Q: What does DFT (PBEsol) give for SrFeCoSi2 (I-4m2, No. 119) (biaxial ε∥ = +0.75%, (001) plane) (remark: without LO-TO splitting)?
A: The highest Γ-point phonon frequency is 413 1/cm.

Task: estimate the r2SCAN+rVV10 result for ZrV4W (F-43m, No. 216) (under 6 GPa pressure).
Answer: average volume per atom 15 Å^3/atom

Q: What does BLYP give for Co2IrSi3 (P4/mmm, No. 123) (using the Ru2IrSi3 cell parameters)?
A: The density of states within about 0.2 eV of the Fermi energy is 0.937 states/eV per atom, the DOS spin polarization near EF is -33.92 % and the maximum site-projected spin moment is 0.515 Bohr magnetons.

Task: estimate the DFT (PBEsol) result for Zr2Ge (I4/mcm).
Answer: density of states within about 0.2 eV of the Fermi energy 0.502 states/eV per atom, polycrystalline shear modulus in the Voigt-Reuss-Hill approximation 90.03 GPa, VRH Young's modulus 219.3 GPa, elastic constant C11 230.4 GPa, elastic constant C12 73.12 GPa and elastic constant C13 79.27 GPa

Task: estimate the DFT (PBEsol) result for InAl2AsBi2 (P3m1, No. 156).
Answer: density of states within about 0.2 eV of the Fermi energy 0.104 states/eV per atom, polycrystalline shear modulus in the Voigt-Reuss-Hill approximation 19.40 GPa, VRH Young's modulus 51.01 GPa, elastic constant C11 72.27 GPa, elastic constant C12 34.60 GPa and elastic constant C13 28.30 GPa

Task: estimate the DFT (r2SCAN) result for Ba2SrLa3Ca6 (I4mm, No. 107) (biaxial ε∥ = +3%, (110) plane).
Answer: ε⊥ (normal to the (110) plane) -2.774 %

Task: estimate the DFT (PBEsol) result for thortveitite-type scandium disilicate.
Answer: average volume per atom 11 Å^3/atom
When it is measured, the volume is 11.47 Å³/atom (diffraction).

Task: estimate the DFT (LDA) result for GaAl6P7 (R3m, No. 160).
Answer: heat of formation -0.6 eV atom⁻¹

Task: estimate the revPBE0 result for KYS2 (P-3m1, No. 164) (using the KBiS2 cell parameters).
Answer: optical absorption threshold at 10 per micron 5.110 eV, reflectivity at 589 nm 12.08 %, n at 589 nm 2.066, extinction coefficient k at 589 nm 0.000, n at 193 nm 2.274 and extinction coefficient k at 193 nm 0.725

Q: What does DFT (r2SCAN) give for WFe3Si2 (P4/mmm, No. 123) (uniaxially strained by +0.75% along [100]) (remark: without LO-TO splitting)?
A: The highest Γ-point phonon frequency is 470 1/cm.

Task: estimate the hybrid DFT (HSE06) result for CdZnPb2Sb4 (I-4, No. 82).
Answer: average volume per atom 35 Å^3/atom

Task: estimate the hybrid DFT (HSE06) result for Ba3As3P3N8O6 (P1, No. 1).
Answer: calculated energy gap 5.2 eV

Task: estimate the rVV10 result for Sr2SnI6 (C2/m, No. 12) (ε_biax = +3% in the (001) plane, all other strains zero).
Answer: wavenumber of the lowest-lying optical phonon at the Brillouin zone centre (negative if imaginary) 16.78 1/cm

Task: estimate the r2SCAN0 result for NaAg3ZrSe4 (P-43m, No. 215).
Answer: calculated energy gap 3.0 eV

Q: What does AM05 give for MgSiF6 (R-3)?
A: The CBM effective mass is 0.55 m_0.

Q: What does DFT (PBEsol) give for Sn7S3Se4 (R3m, No. 160)?
A: The heat of formation is -0.5 eV atom⁻¹.